| compound | symmetry | case | theory | remark | ionization potential [eV] | experiment |
|---|---|---|---|---|---|---|
| KNa2Cl3 | Immm | (010) surface, 14.8 Å film | PBE+D3 | - | 6.43 | - |
| MnCrAl2O4Cl4 | Fmm2 | sheet, 1 layer | vdW-DF-cx | doubtful | 6.12 | - |
| Ge2SSe | P2_1/m | sheet, number of layers: 3 | r²SCAN+rVV10 | - | 4.90 | Ge2SSe (alloy, Pnma): ionisation energy 5.6 eV (XPS) |
| rock-salt PbS | - | (001)-oriented surface, film 11.8 angstroms in thickness | HSEsol | - | 4.81 | PbS (Fm-3m): ionisation energy 5 eV (photoemission threshold) |
| rock-salt SnTe | - | (001)-oriented surface, film 12.6 angstroms in thickness | HSE06 | doubtful: the k-points may have missed a band edge, or a crossing of bands | 4.33 | - |
| GaIn3Se4 | Pm | sheet, number of layers: 2 | PBE+D3(BJ) | doubtful | 5.69 | - |
| BiLiO3 | R-3c | (11-20)-oriented surface, film 10.9 angstroms in thickness | PBE | - | 7.32 | - |
| InSbTe3 | R3m | sheet, 1 layer | PBEsol+D3(BJ) | doubtful | 4.86 | - |
| MgO | - | (001) film, ~8 Å thick, outermost Mg replaced by Zn | HSE06@PBE | - | 6.28 | - |
| Hf2ZrSe6 | C2/m | sheet, 2 layers | LDA | - | 5.79 | - |
| rock-salt HRb | Fm-3m | (110)-oriented surface, film 12.6 angstroms in thickness | optB86b-vdW | - | 3.31 | - |
| CuPt-ordered AsGa2P | - | (11-20)-oriented surface, film 5.9 angstroms in thickness | PBEsol | - | 5.18 | - |
| K3Cl2Br | Immm | (001) surface, 20.7 Å film | PBE0@PBE | - | 7.06 | - |
| CuPt-ordered AsIn2P | R3m | (11-20)-oriented surface, film 6.4 angstroms in thickness | PBE | - | 5.05 | - |
| beta-Ge3N4 | P6_3/m | (0001)-oriented surface, film 7.7 angstroms in thickness | PBEsol | - | 6.00 | - |
| AgHF2 | R-3m | (11-20) surface, 9.3 Å film | HSE03 | - | 7.00 | - |
| CaI2 | Pnnm | (001) surface, 13.7 Å film | HSE06@PBE | - | 6.75 | - |
| AlInO3 | P6_3/mmc | (10-10)-oriented surface, film 5.6 angstroms in thickness | PBE0@PBE | - | 7.66 | - |
| Ag2GeS3 | Cmc21 | (100) surface, 11.7 Å film | LDA | - | 5.75 | - |
| Ca2SnO4 | Pbam | (100) surface, 8.6 Å film | HSE06@PBE | - | 6.92 | - |
| ClLi4N | R-3m | (11-20)-oriented surface, film 3.6 angstroms in thickness | r2SCAN | - | 2.76 | - |
| O2Ti-B | - | (001)-oriented surface, film 12.5 angstroms in thickness | PBEsol | - | 6.96 | O2Ti (P42/mnm): ionisation energy 7.57 eV (single crystal, (001) face, UPS work function plus XPS valence-band edge) |
| BeS2SeZn2 | P3m1 | (11-20)-oriented surface, film 3.7 angstroms in thickness | HSE06@PBE | - | 7.00 | - |
| WMoO6 | Pm | sheet, 2 layers | HSE06@PBE | doubtful | 8.76 | - |
| CaO3Sn | Pnma | (001)-oriented surface, film 8.4 angstroms in thickness | LDA | - | 6.15 | CaO3Sn (Pnma): ionisation energy 8.305 eV (film, 12 nm, in situ UPS) |
| AsB | P3m1 | sheet, number of layers: 2 | LDA | doubtful | 4.98 | - |
| O4SiSn | Cmmm | (010)-oriented surface, film 6.5 angstroms in thickness | PBE | - | 7.50 | - |
| GeAsSe | Pnna | sheet, 1 layer | HSE06 | - | 6.24 | - |
| CsSrBr3 | Pnma | (100) surface, 12.6 Å film | HSE06@PBE | - | 7.50 | - |
| CdPb2S2Se | P-3m1 | (10-10)-oriented surface, film 14.2 angstroms in thickness | PW91 | - | 4.83 | - |
| Bi2Te3 | R-3m | sheet, number of layers: 3 | PBE+D3(BJ) | - | 4.88 | Bi2Te3 (R-3m): ionisation energy 5.3 eV (photoemission threshold) |
| Al2SSe | Pmn2_1 | (100)-oriented surface, film 7.5 angstroms in thickness | PBE0@PBE | - | 6.77 | - |